| compound | symmetry | case | lab value | method | remark | result |
|---|---|---|---|---|---|---|
| ordered In0.4Al0.6P0.8As0.2 | R3m, No. 160 | In-site Sn (next to 4 P), site fraction 1/8 | - | DFT (PBEsol) | - | substitution energy 1.07 eV |
| (110)-oriented zinc-blende GaP surface | - | 3.9 Å thick | electron affinity = 3.74 eV ((110) face, photoemission ionisation energy less the band gap) | DFT (PBE) | - | electron affinity 3.71 eV |
| Ta2MoWO11 | R3m, No. 160 | - | - | r2SCAN meta-GGA | doubtful: it includes the strain energy of another functional's geometry | formation energy -2.62 eV per atom |
| Ga3AsN2 | Cmc21 | neutral Ga vacancy (3-fold site), 36-atom cell, from the pure elements | - | DFT (PBEsol) | - | formation energy 4.66 eV |
| IrRhPd2 | C2/m | - | - | PET-OMAD-S (machine-learned potential) | - | volume 14.1 Å³ per atom |
| (110)-oriented zinc-blende CdTe surface | F-43m, No. 216 | 11.7 Å thick | - | r2SCAN+D4 | - | surface energy 0.35 J/m² |
| (001)-oriented orthorhombic CrB surface | - | 10.1 Å thick | - | DFT (PBEsol) | - | surface energy 4.32 J/m² |
| Ti3MoN2 | Imm2, No. 44 | - | - | SevenNet-l3i5 (machine-learned potential) | - | shear modulus (Hill average) 87.96 GPa; Young's modulus (Hill average) 230.6 GPa; Poisson's ratio (Hill average) 0.311; longitudinal speed of sound in a polycrystal 7.325 km/s; transverse speed of sound in a polycrystal 3.839 km/s; elastic Debye temperature 552.2 K |
| (110)-oriented zircon ThGeO4 surface | - | 12.8 Å thick | - | MACE-MPA-0 (machine-learned potential) | - | surface energy 0.98 J/m² |
| In5GaSe6 | - | nanosheet | - | PET-OMat-S (machine-learned potential) | - | formation energy -0.53 eV per atom |
| BaMg2P2 | P-3m1, No. 164 | Mg-site Cu, site fraction 1/12 | - | PET-OMAD-S (machine-learned potential) | - | substitution energy 1.69 eV |
| (110)-oriented ordered Cs0.5Rb0.5Cl surface | P4/mmm, No. 123 | 10.1 Å thick | - | HSE06@PBE | - | ionization energy 6.77 eV |
| ordered Mo3Ga0.5Al0.5 | Pm-3, No. 200 | neutral antisite Al on the Ga sublattice, 32-atom cell, μ_i = μ_i(pure element) | - | DFT-LDA | doubtful: it includes the strain energy of another functional's geometry | formation energy -0.24 eV |
| (110)-oriented face-centered cubic Co surface | - | 3.7 Å thick | Co (Fm-3m): mean surface energy = 1.95 J/m² (solid at melting point) | SevenNet-l3i5 (machine-learned potential) | - | surface energy 2.36 J/m² |
| ordered CeAlGe0.5Si0.5 | Imm2, No. 44 | - | - | PBE+D3(BJ) | - | density of states within about 0.2 eV of the Fermi level 2.108 states/eV per atom; spin polarisation near the Fermi level 73.18 %; largest spin moment on one atom 0.679 μB |
| In2GaSe3 | Cm, No. 8 | - | - | DFT-LDA | doubtful: it includes the strain energy of another functional's geometry | formation energy -0.50 eV per atom |
| ordered TiSi0.75Ge0.25 | P2/m, No. 10 | neutral antisite Ge on the Si sublattice (next to 2 Ge, 2 Si and 8 Ti), 32-atom cell, μ_i = μ_i(pure element) | - | rev-vdW-DF2 | doubtful: it includes the strain energy of another functional's geometry | formation energy 0.15 eV |
| Na3P | Immm, No. 71 | - | Na3P (Na3As type, P63/mmc): density = 1.74 g/cm³ (298 K) | DFT (PBEsol) | - | lattice constant a 4.889 Å; lattice constant b 4.892 Å; lattice constant c 6.900 Å; density 2.011 g/cm³; mean distance to the nearest neighbour 2.992 Å; mean distance from P to its 8 nearest neighbours 2.992 Å |
| Ga5PAs2Sb2 | R3m | (11-20) surface, 6.2 Å film | - | PET-OMat-S (machine-learned potential) | - | surface energy 0.49 J/m² |
| ordered K0.5Rb0.5SrCl3 | Cmmm, No. 65 | - | - | r2SCAN meta-GGA | doubtful | hole mass (harmonic mean over directions) 2.065 m_e |
| r-BN | R3m | sheet, 2 layers | BN (cubic, F-43m): electron affinity = -0.3 eV | HSE06@PBE | doubtful | electron affinity 0.83 eV |
| ordered Cd0.75Hg0.25Te0.5S0.5 | Cm, No. 8 | - | - | LAK | doubtful: it includes the strain energy of another functional's geometry | formation energy -0.51 eV per atom |
| (100)-oriented BiSbSe3 surface | Pnma, No. 62 | 5.8 Å thick | - | r2SCAN meta-GGA | - | computed smallest direct gap 1.494 eV |
| Y2O3 | - | slab model of the (100) surface, t ≈ 11 Å, outermost O atoms replaced with Se | - | r2SCAN meta-GGA | - | computed smallest direct gap 1.681 eV |
| TaSiC2 | P3m1, No. 156 | Si-site Bi (site 3 of 3), site fraction 1/9 | - | DFT (PBE) | - | substitution energy 3.56 eV |
| InB3P2Sb2 | R3m, No. 160 | In-site Cd, site fraction 1/4 | - | r2SCAN meta-GGA | doubtful | substitution energy 0.05 eV |
| ordered Sc0.875Al0.125N | C2/m, No. 12 | neutral N vacancy (site 2 of 4), 32-atom cell, μ_i = μ_i(pure element) | - | DFT (PBEsol) | doubtful | formation energy 3.18 eV |
| In2NP | R3m | neutral N vacancy, 28-atom cell | - | DFT (PBE) | - | density of states within about 0.4 eV of the Fermi level 0.194 states/eV per atom |
| Th3B2C3 | P2/m, No. 10 | B-site O, site fraction 1/8 | - | DFT (PBEsol) | - | density of states within about 0.4 eV of the Fermi level 0.346 states/eV per atom |
| hcp Ag | P63/mmc | (0001) surface, 11.8 Å film | bulk Ag (Fm-3m): band gap = 0 eV (a metal, no gap) | SCC-DFTB (tight binding) | - | computed band gap 0.00 eV |
| CrFeO3 | R-3, No. 148 | Fe-site Cd, site fraction 1/8 | - | r2SCAN+rVV10 | doubtful: it includes the strain energy of another functional's geometry | substitution energy 1.92 eV |
| ordered In0.2Al0.8Sb | Cm, No. 8 | - | - | DFT (PBEsol) | - | lattice constant a 7.640 Å; lattice constant b 4.411 Å; lattice constant c 18.19 Å |